Calculated properties

| compound | space group | case | functional | remark | result | observed |
|---|---|---|---|---|---|---|
| Y2Cr3S12 | P-1 | (001) facet | r2SCAN | - | work function φ 5.9 eV | - |
| MgAl2GeN4 | Pmn21 | - | r2SCAN | - | theoretical density 3.89 g/cm3; cohesive energy E_c 5.17 eV/atom | - |
| Na2CoN | P-3m1 | double counting: fixed, bands: r2scan, kelvin: 600 | r2SCAN+DMFT at 600 K with a fixed double counting, paramagnetic | - | DMFT bandgap E_g in the PM phase 0.0 eV; max. long-lived local moment m_z (DMFT, PM phase) 1.10 μ_B; highest DMFT-calculated instantaneous local moment along the quantization axis 1.62 μ_B | - |
| Ni6CoMn8O23F | P1 | - | HSE06 | - | net spin moment 0.2 μ_B/atom | - |
| Ca4VO5 | C2/m | - | r2SCAN | - | ΔH_f -3.0 eV/atom | - |
| bismuthinite (Bi2S3) | Pnma | - | r2SCAN+rVV10 | - | ΔH_f -0.4 eV/atom | formation enthalpy = -143.1 kJ/mol, or -0.2966 eV/atom (bismuthinite) |
| SrAl3B | Cmmm | - | r2SCAN | - | net spin moment 0.0 μ_B/atom | - |
| GeV2O4 | Fd-3m | - | r2SCAN | - | rigidity modulus 78 GPa; Young's modulus 207 GPa | - |
| MgAu | I41/amd | - | r2SCAN | - | average volume per atom 17 Å3/atom | MgAu (Pm-3m): volume = 17.31 Å³/atom (diffraction) |
| CuBe2GaTe4 | I-4 | - | r2SCAN | - | average volume per atom 25 Å3/atom | - |
| BaZrSe2S | Pnma | - | DD-RSH-CAM with spin-orbit coupling | - | calculated bandgap energy 1.2 eV | - |
| LaCuSiTe4 | Cc | - | r2SCAN+rVV10 | - | net spin moment 0.0 μ_B/atom | - |
| YTi3Sb4 | Fmmm | - | r2SCAN+rVV10 | - | theoretical density 6.93 g/cm3; cohesive energy E_c 4.58 eV/atom; D(E_F) 0.347 per eV per atom | - |
| Zn2AuInO4 | R-3m | - | HSE06 | - | calculated bandgap energy 0.9 eV | - |
| AlN | R-3m | - | DD-r2SCANH | - | calculated bandgap energy 0.3 eV | AlN (2H, P63mc): band gap = 6.2 eV (300 K) |
| Co3Ni3C | P-3m1 | - | r2SCAN | - | average volume per atom 11 Å3/atom | - |
| Hf5Zn4 | I4/mmm | (100) facet | r2SCAN | - | γ_surf 2.1 J/m^2 | - |
| SrLaCrRuO6 | P2 | - | r2SCAN | - | net spin moment 0.0 μ_B/atom | - |
| B4C | Cmc21 | (023) facet | r2SCAN | may be polar | γ_surf 3.4 J/m^2 | - |
| Ga2Si | P2/c | - | r2SCAN | - | ΔH_f 0.0 eV/atom | - |
| Ni3Al2O8 | C2/m | - | r2SCAN | - | ΔH_f -1.8 eV/atom | - |
| AgGeF3 | P21/c | - | r2SCAN | - | theoretical density 4.84 g/cm3; energy above the convex hull of competing phases 23 meV atom⁻¹; cohesive energy E_c 3.80 eV/atom | - |
| BiCuNi2O6 | R3 | - | r2SCAN+U+rVV10 | - | largest atom-resolved magnetic moment 1.68 μ_B; saturation magnetization 0.22 T; energy of the lowest non-ferromagnetic order relative to the ferromagnetic state -47.1 meV per magnetic atom | - |
| Li2Ti2VN5 | Cmc21 | - | r2SCAN | - | average volume per atom 11 Å3/atom | - |
| Cs2KOsO6 | Pmn21 | - | r2SCAN | - | calculated bandgap energy 1.6 eV | - |
| Mn3N | P6322 | - | the RPA on formation and cohesion (on r2SCAN's orbitals) | - | cohesive energy in the random-phase approximation 3.27 eV/atom | - |
| W2AlB2 | Cmmm | - | PBEsol | - | compression modulus 270 GPa | - |
| CuGa2VN4 | P2221 | - | r2SCAN | - | calculated bandgap energy 0.0 eV | - |
| SrAl3Ge2 | P4/nmm | - | r2SCAN | - | net spin moment 0.0 μ_B/atom | - |
| Mn3CuPo4 | I-42m | - | r2SCAN | - | ΔH_f -0.2 eV/atom | - |
| PaFe4Ni8 | I4/mmm | - | r2SCAN | - | rigidity modulus 98 GPa; Young's modulus 251 GPa | - |
| BaSr2Mn4Cd2As4 | I4/mmm | - | r2SCAN | - | theoretical density 5.49 g/cm3; energy above the convex hull of competing phases 58 meV atom⁻¹; cohesive energy E_c 3.26 eV/atom; D(E_F) 0.33 per eV per atom | - |